ZnHfN2 in I-42d, substitutional sulfur on the nitrogen site (S_N), site fraction 1/16 by HSE06 -> calculated widest gap near the Fermi level 2.821 eV, calculated gap between filled and empty levels 0.000 eV
Ta2Ru3Si2 in R3m, Pt substituting for Ru (site 1 of 3), 1 in 12 by vdW-DF2 -> calculated widest gap near the Fermi level 0.299 eV, calculated gap between filled and empty levels 0.000 eV
Al2TaNbO8 in C2 by HSEsol -> calculated widest gap near the Fermi level 4.316 eV, calculated gap between filled and empty levels 4.316 eV
Zn11CdS2Se10 in P1, near pair by PBEsol -> calculated widest gap near the Fermi level 1.262 eV, calculated gap between filled and empty levels 1.262 eV
In2Ga5P6As in P1 by HSE12s -> calculated widest gap near the Fermi level 1.916 eV, calculated gap between filled and empty levels 1.916 eV
Li2O in Fm-3m, Cd substituting for Li, 6.25% Cd by HSE06 -> calculated widest gap near the Fermi level 3.609 eV, calculated gap between filled and empty levels 0.471 eV, net spin moment of the cell 1 μB, largest spin moment on one atom 0.106 μB; vs expt.: undoped Li2O (Fm-3m): band gap = 8.0 eV
tavorite LiFeSO4F in P-1 by HISS (remark: doubtful) -> calculated widest gap near the Fermi level 5.814 eV
MgCdHg3S5 in R3m, substitutional selenium on the sulfur site (Se_S) (next to 1 Cd and 3 Hg), site fraction 1/20 by HSE06 -> calculated widest gap near the Fermi level 1.020 eV, calculated gap between filled and empty levels 1.020 eV
Na2CS3 in C2/c, Mg substituting for Na, 1 in 12 by PBEsol -> calculated widest gap near the Fermi level 1.073 eV, calculated gap between filled and empty levels 0.000 eV
AlSCl, neutral missing sulfur atom (v_S) in a sheet, 36-atom supercell by HSEsol -> calculated widest gap near the Fermi level 3.300 eV, calculated gap between filled and empty levels 3.300 eV
In8Te2Se3S3 in Pm, neutral missing sulfur atom (v_S) (site 2 of 3), 32-atom supercell by HSE06+D3(BJ) -> calculated widest gap near the Fermi level 0.797 eV, calculated gap between filled and empty levels 0.797 eV
alpha-BiI by B3PW91 -> calculated widest gap near the Fermi level 1.531 eV, calculated gap between filled and empty levels 1.531 eV; vs expt.: band gap = 0.17 eV (roughly, a direct gap, at 80 K, by angle-resolved photoemission, on a single crystal)
NaSr3Be3B3O9F4 in R3m, neutral missing boron atom (v_B), 46-atom supercell by DD-r2SCANH (remark: doubtful: the run may have ended in a false, metastable or unconverged electronic or spin state) -> calculated widest gap near the Fermi level 5.142 eV, calculated gap between filled and empty levels 5.142 eV, net spin moment of the cell 1 μB, largest spin moment on one atom 0.738 μB
Zn8S5Se3 in R3m by r2SCAN+D4 -> calculated widest gap near the Fermi level 2.017 eV, calculated gap between filled and empty levels 2.017 eV
K2Li4AsSb in Pmm2, substitutional cesium on the potassium site (Cs_K) (site 2 of 2), site fraction 1/8 by HSE06 -> calculated widest gap near the Fermi level 1.237 eV, calculated gap between filled and empty levels 1.237 eV
Li2TaNbO6 in R3, Zr substituting for Ta, 1 in 4 by PBEsol -> calculated widest gap near the Fermi level 3.455 eV, calculated gap between filled and empty levels 0.000 eV
CaAg2SnS4 in I-42m, P substituting for S, 1 in 16 by HSE06 (remark: doubtful: a missing or small moment may come from starting with too little spin, or none) -> calculated widest gap near the Fermi level 1.467 eV, calculated gap between filled and empty levels 0.000 eV
Ba3Rh2BiO9 in P-3m1, neutral Bi interstitial, 30-atom cell by r2SCAN+rVV10 (remark: doubtful: the moment doesn't fit the electron count, so bands are partly filled on this k-mesh) -> calculated widest gap near the Fermi level 0.397 eV, calculated gap between filled and empty levels 0.000 eV
Mg2Cd4SSe5 in Pm, neutral missing selenium atom (v_Se) (site 3 of 5), 48-atom supercell by r2SCAN0 (remark: doubtful: the k-points may have missed a band edge, or a crossing of bands) -> calculated widest gap near the Fermi level 3.401 eV, calculated gap between filled and empty levels 3.401 eV
MgAl2O4 in I41/amd, substitutional gold on the aluminum site (Au_Al), site fraction 1/8 by HSE06 -> calculated widest gap near the Fermi level 2.558 eV, calculated gap between filled and empty levels 2.558 eV
Mg2CdZnO4 in P4/mmm, neutral missing zinc atom (v_Zn), 32-atom supercell by HSE06 -> calculated widest gap near the Fermi level 1.992 eV, calculated gap between filled and empty levels 0.000 eV, net spin moment of the cell 2 μB, largest spin moment on one atom 0.186 μB
InB3N4 in P3m1, neutral B vacancy (site 2 of 3), 32-atom cell by HSE06 -> calculated widest gap near the Fermi level 1.378 eV, calculated gap between filled and empty levels 0.000 eV
chalcopyrite MgSiP2 in I-42d by AK13 -> calculated widest gap near the Fermi level 2.661 eV, calculated gap between filled and empty levels 2.661 eV; vs expt.: band gap = 2.34 eV (chalcopyrite, UV-vis-NIR transmittance)
SrSn2Te3 in P-3m1, neutral missing tin atom (v_Sn), 24-atom supercell by HSE06 -> calculated widest gap near the Fermi level 1.228 eV, calculated gap between filled and empty levels 0.176 eV